Calculated properties

Crystal	Symmetry	Case	Theory	Volume [Å³/atom]	experimental value
ordered SrAg$_{3}$Al$_{1.5}$Ga$_{0.5}$	P$\bar{6}$m2	-	PBEsol	20.1	-
H$_{3}$BOF$_{4}$	P$\bar{1}$	3 GPa	PET-OMAD-S+D3(BJ) (machine-learned potential)	8.1	H3BOF4 (P-1) at ambient pressure: volume 9.84 Å³/atom (diffraction)
VRh	Cmmm	+4.5% biaxial strain parallel to (100)	vdW-DF	14.9	unstrained VRh (P4/mmm): volume 13.58 Å³/atom (diffraction)
BiGaO$_{3}$	Cm	9 GPa	SevenNet-0+D3(BJ) (machine-learned potential)	12.0	-
CeCoGe3	I4mm	+1% uniaxial strain along [100]	HSE06	17.5	unstrained CeCoGe3 (I4mm): volume 18.34 Å³/atom (diffraction)
BaPbGa$_{2}$Al$_{2}$Se$_{8}$	P422	-	PET-MAD-S 1.6 (machine-learned potential)	28.0	-
YNiAuZn	R3m	+1.5% biaxial strain in the (0001) plane	r²SCAN	18.5	-
ordered GaSe$_{0.5}$S$_{1.5}$	P1	-	r²SCAN	23.2	-
K$_{2}$TeBr$_{3}$Cl$_{3}$	Cm	-	HSE06	33.8	-
Ru$_{3}$Al$_{5}$	P4mm	-	r2SCAN+SOC	14.6	-
Cs2RbIr3S6	Cm	-	PET-MAD-S 1.6 (machine-learned potential)	22.1	-
NiSe$_{2}$	P$\bar{3}$m1	+1.2% biaxial strain parallel to (0001)	rVV10	19.2	unstrained NiSe2 (Pa-3): volume 17.65 Å³/atom (diffraction)
MgHg$_{2}$SSe$_{2}$	P3m1	-	r²SCAN	21.9	-
rutile TiO$_{2}$	-	-	vdW-DF-cx	10.4	volume 10.40 Å³/atom (diffraction)
KBeSb	P$\bar{6}$m2	-	vdW-DF2	29.2	-
Ti$_{3}$Fe$_{3}$Ir$_{3}$In$_{2}$Ga	Imm2	-	r2SCAN+rVV10	14.1	-
MnRhPtSn	F$\bar{4}$3m	-	r2SCAN-L	16.1	-
PtPd$_{3}$	Cmmm	-	r2SCAN+D3(BJ)-ATM+SOC	14.9	-
hexagonal MoP	-	-	HSE03	14.1	volume 14.35 Å³/atom (diffraction)
Ta$_{2}$WN$_{3}$	P$\bar{6}$2c	-	r2SCAN+SOC	11.2	-
Al6Si5	R-3c	-	MACE-MPA-0 (machine-learned potential)	19.3	-
MnPt$_{5}$	Cmmm	-1% biaxial strain parallel to (010)	PBEsol	14.6	-
ZrHfNbN3	P3m1	-	optPBE-vdW	11.6	-
ordered Zn$_{0.5}$Cd$_{0.5}$S$_{0.25}$Se$_{0.5}$Te$_{0.25}$	Amm2	-	PBEsol	25.6	-